First-principles data

Task: estimate the r2SCAN+D3(BJ) result for TaNb2S3Se3 [Cm] (remark: doubtful: it includes the strain energy of another functional's geometry).
Answer: formation energy -1.12 eV/atom

Task: estimate the HSE06 result for Au2AgCu2Sn2 [C2/m] (remark: doubtful: it includes the strain energy of another functional's geometry).
Answer: formation energy 0.01 eV/atom

Task: estimate the PBEsol result for InGaAlSb3 [Cm].
Answer: formation energy -0.10 eV/atom

Q: What does HSE06 give for MnCo8Pt2Pd [Amm2] (remark: doubtful: it includes the strain energy of another functional's geometry)?
A: The formation energy is -0.36 eV/atom.

Task: estimate the HSE06 result for LiGa3 [Pm-3m].
Answer: formation energy -0.18 eV/atom

Task: estimate the vdW-DF-cx result for AuSn [P6/mmm] (remark: doubtful: it includes the strain energy of another functional's geometry).
Answer: formation energy 0.03 eV/atom
Experimentally, AuSn (P63/mmc) has a formation enthalpy of -30.51 kJ/mol, or -0.1581 eV/atom (273 K, liquid-metal solution calorimetry).

Task: estimate the LDA result for VScO3 [P6_3/mmc] (remark: doubtful: it includes the strain energy of another functional's geometry).
Answer: formation energy -2.92 eV/atom

Task: estimate the HSE06 result for TiW2AlC2 [P6_3/mmc] (remark: doubtful: it includes the strain energy of another functional's geometry).
Answer: formation energy -0.45 eV/atom

Q: What does WC give for Sc4FeCo [P4/mmm] (remark: doubtful: it includes the strain energy of another functional's geometry)?
A: The formation energy is -0.21 eV/atom.

Task: estimate the vdW-DF result for Lu3NbO7 [Pnma] (remark: doubtful: it includes the strain energy of another functional's geometry).
Answer: formation energy -3.49 eV/atom

Q: What does HSE06 give for SnC [P-4m2] (remark: doubtful: it includes the strain energy of another functional's geometry)?
A: The formation energy is 1.31 eV/atom.

Task: estimate the r²SCAN result for HfAu2 [I4/mmm].
Answer: formation energy -0.61 eV/atom

Q: What does HSE06 give for Hg2SiS4 [I-42m]?
A: The formation energy is -0.45 eV/atom.

Task: estimate the HSE06 result for Co4PtNi [P-6m2].
Answer: formation energy -0.21 eV/atom

Q: What does PBEsol+D3 give for Al2Ge2O7 [C2/c] (remark: doubtful: it includes the strain energy of another functional's geometry)?
A: The formation energy is -2.25 eV/atom.

Task: estimate the r²SCAN result for TiSiC2 [R3m] (R3m order with 12% unlike pairs).
Answer: formation energy -0.30 eV/atom

Task: estimate the rSCAN result for In2RuAlO6 [R-3] (remark: doubtful: it includes the strain energy of another functional's geometry).
Answer: formation energy -1.90 eV/atom

Task: estimate the r²SCAN result for Sc8C4S2TeSe [Imm2].
Answer: formation energy -1.41 eV/atom

Task: estimate the PET-MAD-S 1.6 (machine-learned potential) result for Ge2Si7C3 [Cm].
Answer: formation energy 0.26 eV/atom

Task: estimate the PBEsol+D3 result for Hg5ZnS3Se3 [P3m1].
Answer: formation energy -0.39 eV/atom

Task: estimate the r²SCAN result for Pd2TeSeS2 [P1] (P1 ordering, 44% unlike pairs) (remark: doubtful: it includes the strain energy of another functional's geometry).
Answer: formation energy -0.31 eV/atom

Q: What does r²SCAN give for Zr2Pt6B [Fm-3m]?
A: The formation energy is -0.79 eV/atom.

Q: What does PBEsol give for KGe6 [Cmcm]?
A: The formation energy is -0.06 eV/atom.

Task: estimate the HSE06 result for SrTiH4 [R-3m].
Answer: formation energy -0.34 eV/atom

Q: What does PET-MAD-S 1.6 (machine-learned potential) give for PI5 [P4/nmm] (remark: doubtful: it includes the strain energy of another functional's geometry)?
A: The formation energy is -0.10 eV/atom.

Task: estimate the MS2 result for MnFePtNi [Pmmm] (remark: doubtful: it includes the strain energy of another functional's geometry).
Answer: formation energy -0.25 eV/atom

Q: What does PET-MAD-S 1.6 (machine-learned potential) give for CuAgCdGeSe2Te2 [P1]?
A: The formation energy is -0.30 eV/atom.

Task: estimate the SevenNet-l3i5 (machine-learned potential) result for Ba2Pb2Sb2O [I4/mmm].
Answer: formation energy -0.97 eV/atom

Q: What does PBEsol give for Tl2SnSeTe [P2_1/m]?
A: The formation energy is -0.28 eV/atom.

Q: What does PET-OMAD-S (machine-learned potential) give for Mg2Pt4AlGa3 [C2]?
A: The formation energy is -0.70 eV/atom.

Q: What does PET-MAD-S 1.6 (machine-learned potential) give for Mg2Au2Ga [Immm]?
A: The formation energy is -0.45 eV/atom.

Task: estimate the PBEsol result for Mn6PdPt3Ni4 [P1] (remark: not the ground state).
Answer: formation energy -0.01 eV/atom